Task: estimate the LAK on r2SCAN geometries result for an In atom (bonded to 6 O; 3.27 Å from the defect) at interstitial H (charge -1; as H on metal; nearest metals In at 1.7 Å, In at 3.1 Å, In at 3.3 Å, Ga at 3.6 Å and Zn at 3.7 Å) in amorphous In-Ga-Zn-O (In:Ga:Zn = 3:1:2) (remark: such values missed their lab check, which had only other elements; a learned potential made the glass; usually not the lowest form at this charge).
Answer: indium-115 quadrupolar coupling C_Q 255 MHz

Task: estimate the ωB97M-V//ωB97X-D3(BJ) result for gaseous RuO2(OSi(OH)3)2.
Answer: 2S + 1 of the lowest-energy spin state 1

Task: estimate the r²SCAN result for a Ga atom (bonded to 4 O; 3.81 Å from the defect) at interstitial H (charge +1; as a hydroxyl; nearest metals Zn at 2.5 Å, Zn at 2.6 Å, In at 2.7 Å, In at 2.8 Å and Ga at 2.9 Å) in amorphous In-Ga-Zn oxide (In:Ga:Zn = 1:1:2) (remark: such values missed their lab check; a learned potential made the glass; includes a lasting rearrangement of the glass).
Answer: ⁷¹Ga C_Q 12.8 MHz and asymmetry parameter η of the electric field gradient tensor 0.57

Q: What does rev-vdW-DF2 give for atomic H adsorbed on clean Pt(111) (areal density of adsorbates: 0.94 nm⁻²) (remark: the same calculation in r2SCAN+rVV10 missed its lab check)?
A: The Ead (negative values indicate attraction to the surface) is -2.89 eV and the energy of adsorption from half an isolated H2 molecule is -0.46 eV.

Task: estimate the HISS result for a single water molecule incorporated molecularly or as two hydroxyl groups in amorphous indium gallium zinc oxide (In:Ga:Zn = 4:1:1) (mean over sites next to voids) (remark: a learned potential made the glass; not checked against measurements, and a related check on crystals missed).
Answer: dissociation energy ΔE_diss (intact molecule → two hydroxyls) -0.82 eV

Task: estimate the r²SCAN result for the Frank partial at the edge of a vacancy-type faulted loop in BN (F-43m, #216) (Burgers vector b = 1/3⟨111⟩, dislocation line ∥ ⟨110⟩, stacking fault plane (111), most stable core found, periodic dipole array, core–core distance 12 Å) (remark: not checked against measurements).
Answer: prelogarithmic energy factor 1.013 eV/Å and dislocation excess volume per unit length (average of B and N cores) 2.5 Å³/Å

Task: estimate the HISS result for O interstitial in amorphous InGaZnO4 (at a site where it rests at charge 0 as a peroxide ion, with O bonded to Ga at 1.85 Å, In at 2.28 Å, In at 2.29 Å, and O bonded to Zn at 1.96 Å, In at 2.22 Å) (remark: a learned potential made the glass; not checked against measurements, and a related check on crystals missed; a single hole may be bound too weakly; one site in one model).
Answer: trap depth Ec − Et (0/−1) 0.92 eV, trap depth Ec − Et (−1/−2) 2.00 eV, trap level Et − Ev (0/−1) 2.51 eV and trap level Et − Ev (−1/−2) 1.43 eV

Task: estimate the r2SCAN+rVV10 result for SOCl2 adsorbed on the clean Cu(111) surface (coverage 1.14 per nm², reacted: split into SO (on Cu) and 2 × Cl (on Cu), 2 S-Cl bonds opened) (remark: this method missed its lab check).
Answer: reaction energy for chemisorption from the gas, with reaction at the surface (negative = exothermic) -4.45 eV

Task: estimate the r2SCAN-D4//ωB97X-D3(BJ) result for the gas-phase dissociation GeH2Me2 → GeHMe2 + H (remark: not checked against measurements).
Answer: bond dissociation energy at 0 K 3.49 eV

Q: What does transition-state theory on r2SCAN+rVV10 give for the etch step (*CH2)2(*O)SiF + HF(g) → (*CH2)(*O)SiF2 + *CH3 (HF breaking the Si-C back bond; CH2 in place of two of the site's O neighbours) on OH-covered SiO2 (101) surface (α-cristobalite model) with 4.9 (Si-O)3Si-OH groups per nm² (surface area of 1.63 nm² per cell) (remark: this method missed its lab check on barriers)?
A: The lg(r/s⁻¹) per free surface site at 250 °C, starting from the gas at a pressure of 1 Torr is -11.4, the lg(r/s⁻¹) per free surface site at 600 °C, starting from the gas at a pressure of 1 Torr is -5.8, the log10 of the unimolecular rate constant in s⁻¹ at 25 °C, adsorbed state to transition state is -22.8, the log10 of the unimolecular rate constant in s⁻¹ at 250 °C, adsorbed state to transition state is -7.8 and the log10 of the unimolecular rate constant in s⁻¹ at 600 °C, adsorbed state to transition state is 0.2.

Q: What does RPBE give for Al-doped Ir Σ5 (310)[001] symmetric tilt grain boundary (fcc) (solute coverage of one atom per 0.94 nm²) (remark: the same calculation in r2SCAN missed its lab check)?
A: The impurity segregation energy from substitutional solution in bulk iridium, energetically most favourable site (negative if bound) is -0.19 eV.

Task: estimate the CCSD(T)//ωB97X-D3(BJ) result for the LuF2⁺ + F + 2e⁻ channel in electron ionization of gaseous LuF3 (remark: not checked against measurements).
Answer: thermochemical onset at 0 K 13.41 eV

In the lab, IrSi (Pnma) shows a work function of 5.08 eV (photoemission in UHV).
Q: What does r2SCAN+rVV10//rev-vdW-DF2 give for the IrSi(011) surface (Pnma, #62) (outer planes as cut: Si2/Ir2/Ir2/Si2 at depths of 0.0/0.8/1.1/1.8 Å, axes: 5.6 × 3.3 × 6.3 Å) (remark: not checked against measurements)?
A: The work function is 4.89 eV.

Task: estimate the rev-vdW-DF2 result for cyclo[CH2CH2CH2CH2CH2CH] adsorbed on Al-terminated γ-TiAl(110) (remark: this method missed its lab check).
Answer: formation energy referenced to gas-phase CH4 and H2 4.21 eV

Q: What does transition-state theory on rev-vdW-DF2//r2SCAN+rVV10 give for the reaction toluidine → C7H8N* + H* (by N-H scission; toluidine = p-toluidine) on clean W(110) surface (1.13 nm² supercell, gas pressure 10 Pa) (remark: this method missed its lab check on sticking probabilities; assumes that the H is carried off; with estimated vibrations)?
A: The common logarithm of the net per-site reaction rate in s⁻¹ at 150 °C, competition from other reactions ignored is 3.7, the common logarithm of the net per-site reaction rate in s⁻¹ at 250 °C, competition from other reactions ignored is 4.3, the common logarithm of the net per-site reaction rate in s⁻¹ at 350 °C, competition from other reactions ignored is 4.3 and the common logarithm of the net per-site reaction rate in s⁻¹ at 450 °C, competition from other reactions ignored is 4.3.

Task: estimate the DD-RSH-CAM result for Cd on Si's site in GeSi3 (P-4m2) (an ordered alloy, on the 2g site with 2 Si + 2 Ge neighbours at a mean 2.38 Å).
Answer: d_min(Cd–Si), q = 0 2.49 angstrom, displacement of Cd from the lattice site in charge state 0 0.11 angstrom, d_min(Cd–Si), q = -1 2.49 angstrom, displacement of Cd from the lattice site in charge state -1 0.09 angstrom, d_min(Cd–Si), q = -2 2.49 angstrom and displacement of Cd from the lattice site in charge state -2 0.06 angstrom